Computed values

When Zn₂Hg₃SeTe₄ [R3m] is calculated with HSE, the volume is 31.6 Å³ per atom.
In experiments on SnCuNi2 (Fm-3m), the volume is 13.05 Å³/atom (diffraction). We ran GGA-PBEsol on SnCuNi₂ [P6₃/mmc] and found that its volume is 13.7 Å³ per atom.
We ran r2SCAN+D4 on AsP [P-3m1] and found that its volume is 23.4 Å³ per atom.
We ran CHGNet 0.3.0 (machine-learned potential) on stannite-type copper manganese tin selenide and found that its volume is 24.2 Å³ per atom.
When Sr2Au2AsPO8 [Amm2] is calculated with MACE-MPA-0 (machine-learned potential), the volume is 15.3 Å³ per atom.
We ran GGA-PBEsol on Fr2Na3Br4Cl [C2/m] and found that its volume is 34.0 Å³ per atom.
Measurements on unstrained RuB2 (Pmmn) find a volume of 8.97 Å³/atom (diffraction). We ran optB86b-vdW on orthorhombic ruthenium diboride (biaxial ε∥ = +0.5%, (010) plane) and found that its volume is 9.1 Å³ per atom.
When NiYB₂ [Amm2] is calculated with r2SCAN+rVV10+SOC, the volume is 13.5 Å³ per atom.
When InGaNAs [Pmn2₁] is calculated with HSE, the volume is 18.7 Å³ per atom.
When LT-PtTiGe is calculated with PET-OMat-S (machine-learned potential), the volume is 17.9 Å³ per atom.
Measurements on AuAg3Se2 (I4132) find a volume of 20.52 Å³/atom (diffraction). When AuAg₃Se₂ [R-3c] is calculated with r²SCAN, the volume is 21.9 Å³ per atom.
When Be₂FrBO₃F₂ [R32] (biaxial ε∥ = -2%, (0001) plane) is calculated with r²SCAN, the volume is 13.8 Å³ per atom.
We ran Stillinger-Weber (force field) on Cd4S2SeTe [Amm2] and found that its volume is 27.7 Å³ per atom.
When InIrHfMg [F-43m] is calculated with HSE, the volume is 17.5 Å³ per atom.
When PbCs₂F₆ [P-3m1] is calculated with HSE, the volume is 20.8 Å³ per atom.
When BiRbFr₂F₆ [Fm-3m] is calculated with PET-MAD-S 1.6 (machine-learned potential), the volume is 24.0 Å³ per atom.
When ScYCa₄Se₆ [C2/m] is calculated with HSEsol, the volume is 23.6 Å³ per atom.
We ran r2SCAN+D3(BJ) on Ca₂SrBaO₂S₂ [P3m1] and found that its volume is 24.3 Å³ per atom.
We ran r²SCAN on Ga₂CuAgTeS₃ [Cm] and found that its volume is 21.9 Å³ per atom.
We ran r2SCAN-L on Cu3Au-type CdPt₃ and found that its volume is 16.5 Å³ per atom.
Experimentally, Ba2SiO4 (Pnma) has a volume of 15.84 Å³/atom (diffraction). When orthorhombic barium orthosilicate [Pnma] is calculated with SevenNet-0 (machine-learned potential), the volume is 16.7 Å³ per atom.
In experiments on unstrained TlSbF4 (P21/c), the volume is 18.04 Å³/atom (diffraction). We ran r²SCAN on TlSbF4 [C2] (-2% biaxial strain in the (001) plane) and found that its volume is 19.1 Å³ per atom.
When W₅V₃ [Im-3m] is calculated with r²SCAN, the volume is 14.9 Å³ per atom.
We ran r²SCAN on Si₄GeSn₃ [R3m] and found that its volume is 25.6 Å³ per atom.